First-principles data

GeHfO8Si2 (space group P-1, No. 2); PBE; hole mass (harmonic mean over directions): 1.600 m_e
w-BN (space group P63mc); PBE; volume: 6.0 Å³ per atom [measured: BN (F-43m): volume = 5.91 Å³/atom (diffraction)]
STa2Te3, nanosheet; LDA; work function: 5.17 eV
Hf2ZrSe4Te2 (space group C2/m); optB88-vdW (remark: doubtful: it includes the strain energy of another functional's geometry); formation energy: -1.25 eV per atom
In3GaSe4 (space group P3m1); LDA; computed gap between filled and empty levels: 0.138 eV
Cl6CsPbRbSn (space group P2/m, No. 10); PBEsol; hole mass (harmonic mean over directions): 0.191 m_e
MoTaTe4 (space group P-6m2, No. 187), Sb_Mo center, on 1 of 4 sublattice sites; rev-vdW-DF2; lattice constant a: 3.699 Å; lattice constant c: 13.62 Å; mean distance from the doped site to its 6 nearest neighbours: 2.962 Å; change in volume per atom: 3.115 %
GaInPSb (space group Cm, No. 8); PBEsol; formation energy: -0.11 eV per atom
ZrSiC2 (space group P63mc), (10-10) surface, 5.7 Å film; r2SCAN; electron affinity: 2.77 eV
AsBeLi (space group P4/nmm, No. 129); MACE-MPA-0 (machine-learned potential); formation energy: -0.49 eV per atom
Cu3Ga (space group P63/mmc, No. 194), neutral Cu_Ga center, calculated in a cell of 24 atoms; PBE (remark: doubtful); density of states within about 0.4 eV of the Fermi level: 0.314 states/eV per atom
CN2Ta2W (space group Pm, No. 6); PET-MAD-S 1.6 (machine-learned potential); volume: 11.4 Å³ per atom
(10-10) BiMn surface (space group P63/mmc, No. 194), 14.6 Å thick layer; PBEsol; net magnetic moment: 1.74 μB per atom
HgPPt5 (space group P4/mmm, No. 123); WC; density of states within about 0.4 eV of the Fermi level: 0.472 states/eV per atom
Cd2GeO6Sn (space group R3, No. 146); PBEsol; mean electron effective mass: 0.15 electron masses
(001) γ-AlLiO2 surface, 4.7 Å thick layer; MACE-MPA-0 (machine-learned potential); surface energy: 1.53 J/m²
(001) C3Mo2Nb2Ta2 surface (space group C2/m, No. 12), 14.0 Å thick layer; PBEsol; surface energy: 2.58 J/m²
(110) B2 AlCo surface, 7.9 Å thick layer; r2SCAN; work function: 4.94 eV
InSbSeTe2 (space group Imm2, No. 44); PET-OMAD-S (machine-learned potential); formation energy: -0.16 eV per atom
(11-20) AlAsB2P2 surface (space group P3m1, No. 156), 7.0 Å thick layer; PBE+D3(BJ) (remark: doubtful: it includes the strain energy of another functional's geometry); surface energy: 1.24 J/m²
ilmenite-type LiNbO3 (space group R-3), (0001) surface, 14.2 Å film; LDA; electron affinity: 3.12 eV [measured: LiNbO3 (R3c): electron affinity = 1.5 eV]
NaC (space group Immm); PBEsol; volume: 17.5 Å³ per atom [measured: volume = 18.05 Å³/atom (diffraction)]
NbO8TaY2 (space group C2, No. 5), Hf_Y center (site 2 of 2), on 1 of 4 sublattice sites; HSE06@PBE; computed widest gap near the Fermi level: 3.862 eV; computed gap between filled and empty levels: 1.462 eV; net spin moment of the cell: 1 μB; largest spin moment on one atom: 0.650 μB
(100) As4Ga3In2P surface (space group I-4m2, No. 119), 4.1 Å thick layer; PBEsol; ionization potential: 5.09 eV
(110) zincblende HgTe surface, 9.4 Å thick layer; LDA (remark: doubtful: it includes the strain energy of another functional's geometry); surface energy: 0.25 J/m²
SnBiSbTe4, neutral Bi-on-Sn antisite in a sheet, 28-atom cell; PBE (remark: doubtful: the moment doesn't fit the electron count, so bands are partly filled on this k-mesh); computed widest gap near the Fermi level: 0.554 eV; computed gap between filled and empty levels: 0.000 eV
(11-20) C2K2Pt surface (space group P-3m1, No. 164), 5.1 Å thick layer; r2SCAN; electron affinity: 0.35 eV
B4N3P (space group R-3m), sheet, 3 layers; HSE06@PBE; computed smallest direct gap: 4.181 eV
(001) Ge2O6Ti surface (space group C2, No. 5), 17.3 Å thick layer; LDA; electron affinity: 4.68 eV
CdHgS3Zn (space group Cm, No. 8); PBE (remark: doubtful); mean electronic relative permittivity: 7.860; long-wavelength refractive index (mean over directions): 2.804
(010) Ni2Pd3PtSi3 surface (space group Amm2, No. 38), 5.3 Å thick layer; PBEsol; work function: 4.74 eV
CdMgO5Zn3 (space group Cm, No. 8); PBE+D3(BJ); computed band gap: 0.79 eV